Simulation summary

r2SCAN meta-GGA gives BaSr3Mg2As4 (Cm) (uniaxially strained by +1.5% along [001]) (remark: without LO-TO splitting) a maximum zone-center phonon frequency (no LO-TO splitting) of 276 cm^-1.

r2SCAN meta-GGA predicts that Cs6OS2 (P-3m1) (remark: without LO-TO splitting) has a maximum zone-center phonon frequency (no LO-TO splitting) of 241 cm^-1.

r2SCAN meta-GGA predicts that 2H-BaNiO3 (P63/mmc) (uniaxially strained by -3% along [0001]) (remark: without LO-TO splitting) has a maximum zone-center phonon frequency (no LO-TO splitting) of 677 cm^-1.

DFT (PBEsol) gives Li2RaGeSe4 (I-42m) (remark: without LO-TO splitting) a maximum zone-center phonon frequency (no LO-TO splitting) of 299 cm^-1.

DFT (PBEsol) gives WZ AlAs (uniaxially strained by +2.4% along [0001]) (remark: without LO-TO splitting) a maximum zone-center phonon frequency (no LO-TO splitting) of 349 cm^-1. In the lab, unstrained AlAs (zinc blende, F-43m) shows a highest zone-centre phonon of 363 cm⁻¹ (Raman).

DFT (PBEsol) gives Pb4SnSTe4 (R-3m) (remark: without LO-TO splitting) a maximum zone-center phonon frequency (no LO-TO splitting) of 182 cm^-1.

r2SCAN+D3(BJ)-ATM gives RbLiBr2 (Immm) (3 GPa) (remark: without LO-TO splitting) a maximum zone-center phonon frequency (no LO-TO splitting) of 433 cm^-1.

r2SCAN meta-GGA predicts that α-TiPt (uniaxially strained by +4.5% along [001]) (remark: without LO-TO splitting) has a maximum zone-center phonon frequency (no LO-TO splitting) of 259 cm^-1.

MACE-MPA-0 (machine-learned potential) gives AgFeI4 (I-4) (remark: not the ground state; without LO-TO splitting) a maximum zone-center phonon frequency (no LO-TO splitting) of 204 cm^-1.

r2SCAN+D3(BJ) gives Ti4SnGeAs2Te4 (I-42m) (4.5 GPa) (remark: without LO-TO splitting) a maximum zone-center phonon frequency (no LO-TO splitting) of 294 cm^-1.

r2SCAN meta-GGA predicts that tetragonal PbTiO3 (biaxially strained by -1% in the (110) plane) (remark: without LO-TO splitting) has a maximum zone-center phonon frequency (no LO-TO splitting) of 732 cm^-1. Experimentally, unstrained PbTiO3 (tetragonal perovskite, P4mm) has a highest zone-centre phonon of 626.8 cm⁻¹ (ceramic, 300 K, unpolarised Raman).

PET-OMat-S+D3(BJ) (machine-learned potential) gives CsRbNa2Se2 (P4mm) (remark: without LO-TO splitting) a maximum zone-center phonon frequency (no LO-TO splitting) of 197 cm^-1.

PET-OMAD-S (machine-learned potential) predicts that BaPdCuGa (R3m) (-3% biaxial strain in the (0001) plane) (remark: without LO-TO splitting) has a maximum zone-center phonon frequency (no LO-TO splitting) of 235 cm^-1.

MACE-MPA-0 (machine-learned potential) gives IrRhZnGa (F-43m) (biaxially strained by +1.5% in the (110) plane) (remark: without LO-TO splitting) a maximum zone-center phonon frequency (no LO-TO splitting) of 195 cm^-1.

DFT-LDA predicts that BiSeBr (P63mc) (+2.25% biaxial strain in the (0001) plane, other dimensions held) (remark: without LO-TO splitting) has a maximum zone-center phonon frequency (no LO-TO splitting) of 184 cm^-1. When BiSeBr (Pnma) is measured, the highest zone-centre phonon is 180 cm⁻¹ (film, Raman).

AM05 gives Be4Te3Se (Amm2) (biaxially strained by +1% in the (010) plane) (remark: without LO-TO splitting) a maximum zone-center phonon frequency (no LO-TO splitting) of 520 cm^-1.

r2SCAN meta-GGA gives NiAsSe (Pmn21) (remark: without LO-TO splitting) a maximum zone-center phonon frequency (no LO-TO splitting) of 256 cm^-1.

GFN1-xTB (tight binding) gives Be3MgSeTe3 (R3m) (uniaxially strained by -0.8% along [0001]) (remark: without LO-TO splitting) a maximum zone-center phonon frequency (no LO-TO splitting) of 654 cm^-1.

DFT (PBEsol) predicts that Pb3O4 (Pbam) (remark: without LO-TO splitting) has a maximum zone-center phonon frequency (no LO-TO splitting) of 495 cm^-1. In experiments on Pb3O4 (minium, P42/mbc), the highest zone-centre phonon is 548 cm⁻¹ (powder, 295 K, micro-Raman).

HSE06 hybrid DFT gives Sn3Si2 (I41/amd) (remark: without LO-TO splitting) a maximum zone-center phonon frequency (no LO-TO splitting) of 400 cm^-1.

DFT-LDA gives Mg2Zn2SeTe3 (P-4m2) (remark: without LO-TO splitting) a maximum zone-center phonon frequency (no LO-TO splitting) of 315 cm^-1.

HSE06+D3(BJ) gives MgAcSnBr (R-3m) (remark: without LO-TO splitting) a maximum zone-center phonon frequency (no LO-TO splitting) of 257 cm^-1.

r2SCAN meta-GGA gives ZnIn2Se4 (P-42m) (biaxially strained by -2% in the (001) plane) (remark: without LO-TO splitting) a maximum zone-center phonon frequency (no LO-TO splitting) of 221 cm^-1.

DFT (PBEsol) predicts that Y3SbS2 (Immm) (remark: without LO-TO splitting) has a maximum zone-center phonon frequency (no LO-TO splitting) of 281 cm^-1.